Simulation summary

1. Cd3SSe2 (P3m1): r2SCAN-L volume per atom 28 Å^3/atom
2. NbTa5C6 (P-3m1): r2SCAN meta-GGA density of states N(E) averaged over approximately E_F ± 0.4 eV 0.312 states/eV per atom
3. IrAl5 (Pmmm, no. 47), biaxially strained by +1.6% in the (010) plane: r2SCAN meta-GGA (remark: without LO-TO splitting) highest-frequency Γ mode without LO–TO splitting 399 1/cm
4. MgTe (R3m, no. 160), biaxially strained by +1% in the (0001) plane: r2SCAN meta-GGA computed smallest direct gap 3.014 eV [experiment: unstrained MgTe (F-43m): band gap = 3.5 eV (quoted in the Experimental column of Table 1)]
5. CaBiAsO6 (P312): r2SCAN meta-GGA electron band mass 0.45 m0
6. Al3Ga5P3As4Sb (Pm, no. 6): LAK computed band gap 1.2 eV
7. Ti3Mo3Ge2Si (P-62m, no. 189): mBEEF volume per atom 15 Å^3/atom
8. TaNb2Mn3Co3Ga3 (Imm2, no. 44): SG4 density of states N(E) averaged over approximately E_F ± 0.4 eV 0.551 states/eV per atom, energy relative to the composition-weighted average of TaMnCoGa and NbMnCoGa in their F-43m forms -0.197 meV/atom
9. In4Se3S (Cm, no. 8): HSE06+D3(BJ) computed band gap 1.3 eV
10. Mg4Zn4S7Se (P3m1, no. 156): DFT (PBEsol) long-wavelength refractive index n_∞ averaged over polarisation directions 2.275
11. Sr2GeI6 (R-3m, no. 166): HSE06+D3(BJ) ΔE_f -1.7 eV per atom
12. MnNi5 (Cmmm): MACE-MPA-0 (machine-learned potential) lowest optical-branch frequency at the BZ center (negative for an imaginary mode) 159.3 1/cm
13. LaTaN2O (Pmc21): r2SCAN+rVV10 volume per atom 13 Å^3/atom
14. AlGe2Sb (I-42d): HISS computed smallest direct gap 1.157 eV, hole eff. mass (directional harmonic avg.) 0.127 m0
15. Ag2LaYSe4 (P2/m): DFT (PBEsol) (remark: doubtful) hole eff. mass (directional harmonic avg.) 0.465 m0
16. zinc-blende ZnS (F-43m, no. 216), -1% strain applied along the [001] axis: rSCAN computed band gap 2.6 eV [experiment: unstrained ZnS (sphalerite, F-43m): band gap = 3.6 eV (at Γ)]